orthorhombic SiAs₂ [Pbam] was studied in r2SCAN+D4, where its formation energy equals -0.11 eV per atom. When SiAs2 (Pbam) is measured, the formation enthalpy is -11.1 kJ/mol (298 K, direct synthesis drop calorimetry). Ga1 O6 Y3 [Cmc2₁] was studied in r2SCAN with the gap of HSE06, with independent particles, where its film's extinction coefficient k at 365 nm equals 0.00 and its film's refractive index n at 365 nm equals 1.99. chalcopyrite CuAlSe₂ (temperature: 300, mass of: Al, mass: 119.0) was studied in Boltzmann equation in r2SCAN+rVV10, with Al's mass set to 119, where its share of the lattice thermal conductivity that is tunnelling between modes at 300 K by the Boltzmann equation in r2SCAN, with one element's mass changed equals 1.56 %, its share of the heat-carrying phonons' scattering that is by four-phonon collisions at 300 K by the Boltzmann equation in r2SCAN, with one element's mass changed equals 18.1 %, its free path beyond which half of the heat is carried at 300 K by the Boltzmann equation in r2SCAN, with one element's mass changed equals 319.9 nm, its lattice thermal conductivity along a at 300 K by the Boltzmann equation in r2SCAN, with one element's mass changed equals 8.71 W/(m K), its lattice thermal conductivity along b at 300 K by the Boltzmann equation in r2SCAN, with one element's mass changed equals 8.71 W/(m K) and its lattice thermal conductivity along c at 300 K by the Boltzmann equation in r2SCAN, with one element's mass changed equals 9.99 W/(m K). Ge1 S3 Tl2 [P-1] was studied in phonons at Γ and the response to a field (r2SCAN+rVV10), where its static permittivity, as AMSET was given it equals 20.2 and its polar phonon's effective energy equals 17 meV. The (1 1 1) surface of Ba2 S1 [P4/nmm] was studied in DFT (r2SCAN), where its surface energy equals 0.37 J/m². BiSb3Te6 [Pm] was studied in r2SCAN+rVV10, where its lattice thermal conductivity in its best direction at 300 K by the Boltzmann equation in r2SCAN equals 1.79 W/(m K). Within Boltzmann equation in r2SCAN+rVV10, Mg4 Se3 Te1 [R3m] is found to have a share of the lattice thermal conductivity that is tunnelling between modes at 300 K by the Boltzmann equation in r2SCAN of 1.05 %, a ratio of the best direction's lattice thermal conductivity to the worst's at 300 K by the Boltzmann equation in r2SCAN of 1.58, a lattice thermal conductivity in its worst direction at 300 K by the Boltzmann equation in r2SCAN of 8.29 W/(m K), a mean width of the phonons, as a share of their frequency, at 300 K by the Boltzmann equation in r2SCAN of 0.76 % and a mean lattice thermal conductivity at 300 K by the Boltzmann equation in r2SCAN of 11.49 W/(m K). AgInTeSe [Cc] was studied in r2SCAN+rVV10, where its lattice thermal conductivity along a at 300 K by the Boltzmann equation in r2SCAN equals 0.88 W/(m K), its lattice thermal conductivity along b at 300 K by the Boltzmann equation in r2SCAN equals 0.88 W/(m K), its lattice thermal conductivity along c at 300 K by the Boltzmann equation in r2SCAN equals 1.01 W/(m K), its free path beyond which half of the heat is carried at 300 K by the Boltzmann equation in r2SCAN equals 25.8 nm, its mean lattice thermal conductivity with one isotope of each element at 300 K by the Boltzmann equation in r2SCAN equals 0.93 W/(m K) and its share of the heat-carrying phonons' scattering that is by four-phonon collisions at 300 K by the Boltzmann equation in r2SCAN equals 32.2 %. Within DFT (r2SCAN), Cd2 Cu1 Zr1 [I4/mmm] is found to have a phonon-limited resistivity at 300 K along the best direction in r2SCAN, with any correction for spin-orbit coupling of 23.16 μΩ cm. Within r2SCAN+U, Ni1 Ra1 S2 [Cmcm] is found to have a magnetic moment of 0.00 μB per atom. The (010) surface of Gd2ICl5 [Amm2] was studied in DFT (r2SCAN), where its surface energy equals 0.42 J/m². Within r2SCAN, with HSE06's ε∞, Cr1 O7 P2 [P2₁] is found to have a static dielectric constant of 10.3. Within r2SCAN+rVV10, Al3 As4 Ga1 [P-43m] is found to have a magnetic moment of 0.00 μB per atom. TaMnPd6 [P4/mmm] was studied in DFT (r2SCAN), where its formation energy equals -0.43 eV per atom. In1 S1 [P6₃/mmc] was studied in r2SCAN+rVV10 with independent particles and HSE06's gap, where absorption reaches 1 per μm, where its photon energy at which absorption reaches 1 per μm equals 1.77 eV. Ag2 Al1 In1 Se4 [I-4] was studied in AMSET without the carriers' screening of phonons (r2SCAN's bands fitted to HSE06's, with spin-orbit coupling), where its share of polar phonons in the pure crystal's scattering of electrons at 600 K equals 93 %, its ratio of the best axis's peak power factor with electrons at 600 K by AMSET to the worst axis's at that doping equals 1.0, its peak power factor with electrons at 600 K by AMSET along the best axis equals 4.8 μW/(cm K²), its conductivity with 10¹⁹ electrons per cm³ at 600 K by AMSET equals 175 S/cm and its mobility with 10¹⁹ electrons per cm³ at 600 K by AMSET equals 109 cm²/(V s). Ca2 O4 Sn1 [Pbam] was studied in r2SCAN, of the electrons alone, at long wavelengths, where its refractive index equals 1.914 and its birefringence equals 0.057. Within DFT (r2SCAN), Zr2Zn [I4/mmm] is found to have a width of the hyperbolic range of photon energy of 0.00 eV, a chroma C* of 1, a lightness L* of 79, a redness a* of 1, a yellowness b* of -1 and a least plasma energy over polarisations of 3.45 eV. AgZn2AlSe4 [I-42m] was studied in strained cells' levels (r2SCAN, without spin-orbit coupling), where its electrons' deformation potential equals 5.8 eV. Within r2SCAN+rVV10, Co1 Nb5 [Cmmm] is found to have a formation energy of 0.00 eV per atom. Within Boltzmann equation in r2SCAN, half-Heusler ErNiBi [F-43m] is found to have a share of the lattice thermal conductivity that is tunnelling between modes at 300 K by the Boltzmann equation in r2SCAN of 0.55 %, a ratio of the best direction's lattice thermal conductivity to the worst's at 300 K by the Boltzmann equation in r2SCAN of 1.00, a lattice thermal conductivity in its worst direction at 300 K by the Boltzmann equation in r2SCAN of 11.90 W/(m K), a mean width of the phonons, as a share of their frequency, at 300 K by the Boltzmann equation in r2SCAN of 0.74 % and a mean lattice thermal conductivity in r2SCAN at 300 K of 11.9 W/(m K). Fe8 O9 [P-1] was studied in PBEsol+U, on the structure from r2SCAN+U, where its electronic permittivity equals 6.64. Within r2SCAN+rVV10, the (1 1 0) surface of Ru2 Ta1 [Pnma] is found to have a surface energy of 3.33 J/m². CaLuHg6 [P-6m2] was studied in DFT (r2SCAN), where its volume equals 23.4 Å³ per atom. Fe6 Ge1 V1 [R-3m] was studied in DFT (r2SCAN), where its calculated band gap equals 0.00 eV. PbBi6O12 [R-3] was studied in r2SCAN+rVV10 (remark: the magnetic order is undecided), where its magnetic moment equals 0.10 μB per atom. Within AMSET, without screening, in r2SCAN with spin-orbit coupling, Al2 Se1 Te2 [Cc] (temperature: 600, carriers: electrons, doping: 19) is found to have a mobility of electrons at 600 K by AMSET of 15 cm²/(V s), a Seebeck coefficient with 10¹⁹ electrons per cm³ at 600 K by AMSET of -510 μV/K and a peak power factor with electrons at 600 K by AMSET of 28.1 μW/(cm K²). The (1 0 1) surface of kesterite-type Cu₂ZnGeTe₄ was studied in r2SCAN+rVV10, where its surface energy equals 0.55 J/m². CuBS2 [I-42d] was studied in AMSET without the carriers' screening of phonons (r2SCAN's bands fitted to HSE06's, with spin-orbit coupling), where its share of polar phonons in the pure crystal's scattering of holes at 600 K equals 97 %, its ratio of the best axis's peak power factor with holes at 600 K by AMSET to the worst axis's at that doping equals 1.4, its peak power factor with holes at 600 K by AMSET along the best axis equals 34.6 μW/(cm K²), its conductivity with 10¹⁹ holes per cm³ at 600 K by AMSET equals 32 S/cm and its mobility with 10¹⁹ holes per cm³ at 600 K by AMSET equals 20 cm²/(V s). InGa7Sb8 [F-43m] was studied in hybrid DFT (HSE06), where its calculated band gap equals 0.62 eV. Ag2 In2 S3 Te1 [C2] was studied in Boltzmann equation in r2SCAN, where its share of the lattice thermal conductivity that is tunnelling between modes in r2SCAN at 300 K equals 12.18 %, its ratio of the best direction's lattice thermal conductivity to the worst's at 300 K by the Boltzmann equation in r2SCAN equals 1.36, its lattice thermal conductivity in its worst direction at 300 K by the Boltzmann equation in r2SCAN equals 0.69 W/(m K), its mean width of the phonons, as a share of their frequency, in r2SCAN at 300 K equals 4.3 % and its mean lattice thermal conductivity at 300 K by the Boltzmann equation in r2SCAN equals 0.78 W/(m K). Within DFT (r2SCAN), O5 Pb3 Ti1 [Pmmn] is found to have a density of 8.26 g/cm³, an energy above competing phases of 10 meV/atom and a cohesive energy of 5.00 eV/atom.